| crystal | symmetry | system | measured | method | remark | result |
|---|---|---|---|---|---|---|
| CoPt4Ni3Si4 | Pm | - | - | SevenNet-0 (machine-learned potential) | - | shear modulus (Hill average) 26.94 GPa; Young's modulus (Hill average) 77.49 GPa; Poisson's ratio (Hill average) 0.438; longitudinal speed of sound in a polycrystal 4.512 km/s; transverse speed of sound in a polycrystal 1.494 km/s; elastic Debye temperature 215.6 K |
| α-PbO2-type GeO2 | Pbcn | - | GeO2 (P42/mnm): volume 9.22 Å³/atom (diffraction) | SevenNet-0 (machine-learned potential) | - | volume 9.5 Å³/atom |
| IrSi4O10 | P4/ncc | - | - | vdW-DF2 | - | hole mass (harmonic mean over directions) 3.486 m_e; largest spin moment on one atom 1.730 μB |
| Mn2Co5Pt | P4mm | - | - | DFT-r2SCAN | doubtful: it relaxed to a cell whose proportions differ from the given one's by over 8% | volume 12.3 Å³/atom |
| Ga4AlInN6 | R3 | - | - | PET-OMat-S+D3(BJ) (machine-learned potential) | - | shear modulus (Hill average) 99.83 GPa; Young's modulus (Hill average) 250.2 GPa; elastic constant C11 316.0 GPa; elastic constant C12 113.8 GPa; elastic constant C13 82.08 GPa; elastic constant C33 334.5 GPa |
| 1T-PtS2 | - | under +2.25% shear between [11-20] and [0001] | unstrained PtS2 (P-3m1): band gap 0.95 eV | TASK | - | theoretical band gap 1.05 eV |
| LaV2O6 | C2/m | - | - | DFT-r2SCAN | - | density 4.108 g/cm³; mean distance to the nearest neighbour 1.817 Å; lattice constant a 10.69 Å; lattice constant b 3.814 Å; lattice constant c 6.929 Å; β of the conventional cell 105.4 ° |
| wurtz-stannite Ag2HgGeS4 | Pmn21 | - | - | DFT-PBEsol | - | energy of formation -0.25 eV/atom |
| Ta2GaC MAX phase | P63/mmc | +0.75% uniaxial strain along [1-100] | - | DFT-PBEsol | - | volume 14.1 Å³/atom |
| W2CoPt9 | P4/mmm | - | - | DFT-r2SCAN | - | net moment 0.08 μB/atom |
| GeSi3C3Sn | P3m1 | -2% uniaxial strain along [0001] | - | DFT-PBEsol | - | volume 13.8 Å³/atom |
| Ti2SiGe | Pmmm | - | - | vdW-DF-cx | - | density of states within about 0.2 eV of the Fermi level 0.588 states/eV per atom; mean Fermi velocity 3.691 10⁵ m/s |
| CH3N3O2S | P-1 | P = 1.5 GPa | - | PET-MAD-S 1.6+D3(BJ) (machine-learned potential) | without LO-TO splitting | top optical phonon 3194 cm-1 |
| Pb5MgSeTe5 | P3m1 | - | - | DFT-r2SCAN | - | energy of formation -0.61 eV/atom |
| Ag2Sb2MnTe6 | C2/m | - | - | PBEsol+DMFT | - | largest lasting moment of a d shell in the paramagnet 4.026 μB; largest instantaneous moment of a d shell 4.117 μB |
| ordered Tl2Se2.5Te0.5 | I4/m | P = 2 GPa | - | DFT-PBEsol | - | volume 25.7 Å³/atom |
| CdPb4SeTe4 | Imm2 | - | - | DFT-PBEsol | - | shear modulus (Hill average) 22.98 GPa; Young's modulus (Hill average) 57.74 GPa; Poisson's ratio (Hill average) 0.256; longitudinal speed of sound in a polycrystal 2.969 km/s; transverse speed of sound in a polycrystal 1.699 km/s |
| CaIrPb2 | Cmcm | +2% (001) biaxial strain | - | r2SCAN+rVV10 | - | volume 24.1 Å³/atom |
| SrSnO3 | Imma | +2.4% [010] uniaxial strain | unstrained SrSnO3 (orthorhombic, Pnma): density 6.56 g/cm³ (powder, X-ray density) | DFT-HSE06 | - | lattice constant a 5.692 Å; lattice constant b 8.244 Å; lattice constant c 5.719 Å; density 6.295 g/cm³; mean distance to the nearest neighbour 2.149 Å; shortest distance from Sn to its first shell of neighbours 2.044 Å |
| CaScPb6 | P4/mmm | on the lattice of CaScIn6 | - | TPSS | - | density of states within about 0.2 eV of the Fermi level 0.512 states/eV per atom |
| GeBi2Se2Te2 | R-3m | - | - | MS-B86bl | - | density of states within about 0.2 eV of the Fermi level 0.415 states/eV per atom |
| KVCl6 | F-43m | - | - | rSCAN | doubtful | mean electron mass 2.28 m_e |
| Y3Rh2PdIn3 | P-62m | - | - | PET-OMAD-S (machine-learned potential) | without LO-TO splitting | top optical phonon 179 cm-1 |
| CoCuInSb | P2/m | +1.6% [010] uniaxial strain | - | mBEEF | - | theoretical band gap 0.00 eV |